Formula; Symmetry; Case; observed; Theory; E_f [eV per atom]
Fe2LiF6; P321; -; -; r²SCAN; -2.7
H3P2OI3; P1; -; -; vdW-DF2; -0.3
FeTiF8; Cmmm; -; -; r²SCAN+U+rVV10; -2.8
WY6O12; R-3; -; formation enthalpy = -6694 kJ/mol; r²SCAN; -3.6
Zn4Sm3Li9; P4/mmm; -; -; r²SCAN; -0.1
CoKO2; P3121; -; -; r²SCAN+U; -1.4
Mg4Ge2MoO11; C2; no spin; -; r²SCAN; -2.4
Be2EuLi2Ge2; R-3m; -; -; r²SCAN+rVV10; -0.4
LiCuMn2O8(O2); P1; -; -; PBE; -1.1
CuNaRb2Cl6; I4/mmm; no spin; -; r²SCAN+rVV10; -1.6
MgTl6I10; P-31c; -; -; r²SCAN+rVV10; -0.7
Pd4Al3Si; R3; -; -; r²SCAN; -0.8
RhCuRb2Cl6; C2/c; -; -; HSEsol; -1.4
RhLuO3 perovskite; -; -; formation enthalpy = -1180 kJ/mol (at 298 K, by a solid-electrolyte electrochemical cell); r²SCAN+rVV10; -2.5
CoSr2H6; Fm-3m; -; -; r²SCAN; -0.6
CrCs2Cl5; P4/mmm; -; -; r²SCAN+U; -1.9
Pt3Hg2O8; C2/m; -; -; r²SCAN; -0.6
Pt2NiPa; Cmcm; -; -; r²SCAN; -0.9
Cr2VTiC4; P-3m1; -; -; r²SCAN; -0.3
Cd2Y; P6/mmm; -; -; r²SCAN; -0.4
Mn3CoLi4O8; C2/m; -; -; r²SCAN+U; -2.0
MoSiO5; P4/n; -; -; r²SCAN; -2.4
PtIrV4B4; Immm; -; -; r²SCAN; -0.7
Sr3SiO; Pnma; -; -; PBE; -1.3
BiRh2La2; P63/mmc; -; -; r²SCAN; -0.8
CrPdAgF6; P42nm; -; -; r²SCAN+U; -2.1
V3O7; P21/m; -; V3O7 (C2/c): formation enthalpy = -2327.9 kJ/mol (298 K); r²SCAN+U; -2.3
TiBe2Si; R-3m; -; -; r²SCAN; -0.3
Li2CO3; Cm; -; Li2CO3 (C2/c): formation enthalpy = -289.7 kcal/mol (298 K); HSE06; -1.9
Na2TeI6; R-3; -; -; rev-vdW-DF2; -0.6
BiAuSr; P63mc; -; -; PBE; -0.7
SnRhCo2; F-43m; -; -; r²SCAN; 0.0